DFT results

r2SCAN meta-GGA run on InAlAsP (Cm) finished: atomic volume = 24.2 Å3/atom
DFT-LDA run on SnSSe (I41md) finished: atomic volume = 24.1 Å3/atom
r2SCAN meta-GGA run on β-potassium bismuth sulfide finished: atomic volume = 27.3 Å3/atom [observed: volume = 27.18 Å³/atom (293 K, diffraction)]
EAM (force field) run on Ti2PtAu (P4/mmm) finished: atomic volume = 17.1 Å3/atom
MACE-MPA-0+D3(BJ) (machine-learned potential) run on Hf5ZrSi2O16 (I-4m2) finished: atomic volume = 10.5 Å3/atom
r2SCAN meta-GGA run on NaHg2SI (P4/mmm) finished: atomic volume = 30.7 Å3/atom
BLYP run on lanthanum tantalate (LaTaO4) (P2/c) finished: atomic volume = 14.6 Å3/atom [observed: LaTaO4 (Cmc21): volume = 13.63 Å³/atom (diffraction)]
DFT (PBEsol) run on cubic aluminum antimonide finished: atomic volume = 29.3 Å3/atom [observed: volume = 28.86 Å³/atom (diffraction)]
DFT (PBE) run on Sc3Al2N5 (I4/mmm) finished: atomic volume = 10.4 Å3/atom
DFT (PBEsol) run on LiAlC (F-43m) (remark: doubtful) finished: atomic volume = 9.8 Å3/atom
PET-OMat-S (machine-learned potential) run on Sc3GaAl2N6 (C2/m) finished: atomic volume = 10.2 Å3/atom
r2SCAN+SOC run on vacancy-ordered double perovskite rubidium hexachloroplatinate finished: atomic volume = 27.7 Å3/atom [observed: volume = 26.81 Å³/atom (diffraction)]
PBE+D3(BJ) run on HfTaSe4 (C2/m) finished: atomic volume = 22.4 Å3/atom
DFT (PBE) run on Zr2Pt2GeSi (R3m) finished: atomic volume = 19.5 Å3/atom
DFT (PBEsol) run on zirconia (ZrO2) (P42/nmc) finished: atomic volume = 11.1 Å3/atom [observed: volume = 11.13 Å³/atom (diffraction)]
PET-OMAD-S (machine-learned potential) run on CaF2-type nickel disilicide finished: atomic volume = 13.1 Å3/atom [observed: volume = 13.17 Å³/atom (diffraction)]
DFT (PBEsol) run on HZO (HfZrO4) (P21/c) finished: atomic volume = 12.5 Å3/atom
DFT (PBEsol) run on Sn2CSi5 (Cm) finished: atomic volume = 19.8 Å3/atom
DFT (PBEsol) run on beta-Ga2O3 (C2/m) finished: atomic volume = 10.6 Å3/atom [observed: volume = 10.44 Å³/atom (273 K, diffraction)]
DFT (PBEsol) run on CuMnAs (P4/nmm) (remark: not the ground state) finished: atomic volume = 13.5 Å3/atom
rVV10 run on SnGeBi2Sb2S8 (R3m) finished: atomic volume = 25.3 Å3/atom
DFT-LDA run on NbMoS4 (C2/m) finished: atomic volume = 17.5 Å3/atom
GFN1-xTB (tight binding) run on TiSi4C5 (R3m) finished: atomic volume = 11.3 Å3/atom
PET-OMat-S (machine-learned potential) run on Cd3HgSe4 (Pc) finished: atomic volume = 30.1 Å3/atom